First-principles data

Ba₃SrN₄I₂ (space group P1, no. 1) | PBEsol | V/N: 25.0 Å³ per atom
WRu₅Al₄ (space group P4/mmm, no. 123) | BEEF-vdW | V/N: 13.9 Å³ per atom
Pb₄CdS₃Se₂ (space group I4mm, no. 107) | r²SCAN | V/N: 26.7 Å³ per atom
CsNa₂RhCl₆ (space group R3̄, no. 148), at 2 GPa | PET-MAD-S 1.6 (machine-learned potential) | V/N: 27.5 Å³ per atom
ZrCu₂Ga (space group P6₃/mmc, no. 194) | r²SCAN+SOC | V/N: 15.1 Å³ per atom
Pb₂Ge₃Si₃ (space group Amm2, no. 38) | mBEEF | V/N: 25.6 Å³ per atom
SrYCuS₃ (space group Cmcm, no. 63) | PET-OMat-S (machine-learned potential) | V/N: 21.9 Å³ per atom
ScTa₅ (space group Cmmm, no. 65) | PBEsol | V/N: 18.2 Å³ per atom
Pb₂Sb₂O₄BrCl (space group Amm2, no. 38), +0.8% uniaxial strain along [001] | PBEsol | V/N: 19.0 Å³ per atom
CV₂ (space group P3̄m1, no. 164) | PBEsol | V/N: 10.6 Å³ per atom; vs observed: CV2 (Pbcn): volume = 10.99 Å³/atom (diffraction)
Cu₂In₂Te₃S (space group C2, no. 5) | LDA | V/N: 26.1 Å³ per atom
CaV₂O₆ (calcium metavanadate) (space group C2/m, no. 12) | PBEsol (remark: doubtful) | V/N: 15.0 Å³ per atom
AlFeB2O6 (space group R-3) | HISS (remark: not the ground state) | V/N: 8.3 Å³ per atom
BaS2 (space group I4/mcm) | PBEsol | V/N: 26.6 Å³ per atom; vs observed: BaS2 (C2/c): volume = 29.04 Å³/atom (diffraction)
PdIn₃Zn₄ (space group P4/mmm, no. 123) | LDA | V/N: 17.6 Å³ per atom
Al₄N₃P (space group P3m1, no. 156), at 3 GPa | PBEsol | V/N: 12.2 Å³ per atom
Zn₃Al (space group C2/m, no. 12), -1% biaxial strain in the (010) plane | HSE06 (remark: doubtful: the k-mesh, or the interpolation on it, may be too coarse) | V/N: 15.6 Å³ per atom
Sb₂S₂Se (space group R3̄m, no. 166), -2.25% biaxial strain in the (0001) plane | HSE06+D3 | V/N: 24.7 Å³ per atom
MgGaScSe2Te2 (space group C2) | r²SCAN | V/N: 31.1 Å³ per atom
CsLiAg₂Te₂ (space group P3̄m1, no. 164) | HSE06 | V/N: 29.7 Å³ per atom
MgZr2Rh (space group P4mm), at 6 GPa | optB86b-vdW | V/N: 18.4 Å³ per atom
KAuP₂ (space group Cm, no. 8) | PBEsol+D3(BJ) | V/N: 24.1 Å³ per atom
MoPd (space group Pmma, no. 51) | OFR2 | V/N: 14.8 Å³ per atom
Zr₃NbSi₄ (space group Pm, no. 6) | r²SCAN | V/N: 17.0 Å³ per atom
Ti₃S₄Te₂ (space group P3m1, no. 156) | LDA | V/N: 20.1 Å³ per atom
ScPd2ZnGa2 (space group P-3m1) | r²SCAN+D3(BJ) | V/N: 15.7 Å³ per atom
NbTa2W3 (space group P-3m1) | PBEsol | V/N: 16.5 Å³ per atom
Hf₂TiSiO₈ (space group Cmm2, no. 35) | BEEF-vdW | V/N: 11.0 Å³ per atom
Ag₂Al₂STe₃ (space group C2, no. 5) | PET-OMAD-S (machine-learned potential) | V/N: 27.3 Å³ per atom
LaPt₂Ag₃ (space group P6/mmm, no. 191) | PBEsol | V/N: 19.3 Å³ per atom
Hg4STe3 (space group P3m1) | PBEsol | V/N: 32.1 Å³ per atom
KLi2LaAs2 (space group C2/m) | PET-MAD-S 1.6 (machine-learned potential) | V/N: 24.6 Å³ per atom